Calculated properties

Calculations on a free-standing 2D crystal of monoclinic MoTe2 [P21/m, no. 11] (thickness of 2 layers) with DFT-LDA yield a density of states N(E) averaged over approximately EF ± 0.2 eV of 0.300 states/eV per atom.

With r²SCAN, we obtain for orthorhombic Nb2CuAl [Pmmm, no. 47] (biaxially strained by -0.5% in the (001) plane (tetragonal {100})) a density of states N(E) averaged over approximately EF ± 0.4 eV of 0.587 states/eV per atom.

With DFT-LDA, we obtain for V_Cu^0 (4-fold site) in covellite CuS [P63/mmc, no. 194] (36-atom host supercell, Cu-rich regime) (remark: doubtful: it includes the strain energy of another functional's geometry) a defect formation enthalpy ΔHf of 1.0 eV.

With PET-OMAD-S (machine-learned potential), we obtain for V_Al^0 (site 3 of 3) in tetragonal ZrAl3 (40-atom host supercell, Al-rich regime) a defect formation enthalpy ΔHf of 1.6 eV.

Measurements on bulk SnSe2 (1T layered hexagonal (trigonal), P-3m1) find a band gap of 1.0 eV (optical absorption). With GLLB-SC, we obtain for a sheet of 1T-SnSe2 [P-3m1] (5 layers) a calculated band gap Eg of 1.1 eV.

With DFT-LDA, we obtain for orthorhombic Ag2CuAl2 (010) [Immm, no. 71] (slab thickness = 7.8 Å) a calculated band gap Eg of 0.0 eV.

With r²SCAN, we obtain for a neutral Si-on-Ge antisite in SnGeSi4 [P-1] (36-atom cell, from the pure elements) (remark: doubtful: it includes the strain energy of another functional's geometry) a defect formation enthalpy ΔHf of 0.0 eV.

Calculations on trigonal WSiC2 (11-20) [P3m1, no. 156] (slab thickness = 6.2 Å) with GGA-PBEsol yield a surface energy per unit area of 2.2 J m⁻².

With GGA-PBE, we obtain for a free-standing 2D crystal of AsPTe3 an electron affinity of 4.1 eV.

With GGA-PBEsol, we obtain for monoclinic ordered In0.5Ga0.5N (010) [Cm, no. 8] (slab thickness = 10.1 Å) a surface energy per unit area of 1.6 J m⁻².

Calculations on rhombohedral SnSb2Se2Te2 [R3m, no. 160] with HSE (remark: doubtful: the gap is so narrow that the bands may be crossed or inverted) yield a calculated smallest direct gap of 0.122 eV.

Calculations on monoclinic CsGeBr2Cl (010) [Cm, no. 8] (slab thickness = 12.0 Å) with r²SCAN yield a mean NN distance of 2.688 Å, a geometric slab thickness excluding atomic radii of 11.27 Å and a minimum interatomic distance of 2.323 Å.

With GGA-PBE, we obtain for hexagonal FeBC (10-10) [P63mc, no. 186] (slab thickness = 4.7 Å) (remark: doubtful: the cells may differ in a second way, such as a distortion that only some of them made, so their differences needn't come from the stated change) a magnetization M of 0.9 μB per atom.

With GGA-PBE, we obtain for V_Se^0 (next to 2 Bi and 1 Sb) in a sheet of BiSbSe3 (simulation box of 20 atoms) an E_vac − E_VBM of 5.1 eV.

Calculations on As_Sb in orthorhombic CoCuInSb [Pmn21, no. 31] (with 25% arsenic) with GGA-PBE yield a lattice parameter a of 3.920 Å, a b-axis lattice constant of 5.116 Å, a c lattice constant of 7.058 Å, an average nearest-neighbor distance at the 6-coordinate dopant site of 2.520 Å and a relative variation of the volume per atom of -2.368 %.

With rVV10, we obtain for trigonal PbCdSSe [P3m1, no. 156] a calculated smallest direct gap of 0.771 eV.